Calculated properties

With PBE+D3(BJ), we obtain for Hf2TaS3Se3 (P3m1) ((0001) plane strained biaxially by -2.4%) a cell length a of 3.485 Å, a c-axis length of 17.92 Å, a density ρ of 7.676 g/cm^3, a mean nearest-neighbor separation of 2.543 Å, a shortest Se–neighbor distance in the first coordination shell of 2.612 Å and a maximum first-shell bond length around selenium of 2.641 Å. Calculations on Zr3N (R-3c) with LDA (VWN) yield a calculated band gap of 0.00 eV. Calculations on carborundum (P3m1) with LDA yield a N(E) within ~0.2 eV of EF of 0.257 states/eV per atom. With SevenNet-l3i5 (machine-learned potential), we obtain for alpha-quartz silicon(IV) oxide (ε_[0001] = +1%, uniaxial) a volume of 13.5 Å^3/atom. Experiment gives unstrained SiO2 (P3221) a volume of 12.56 Å³/atom (298 K, diffraction).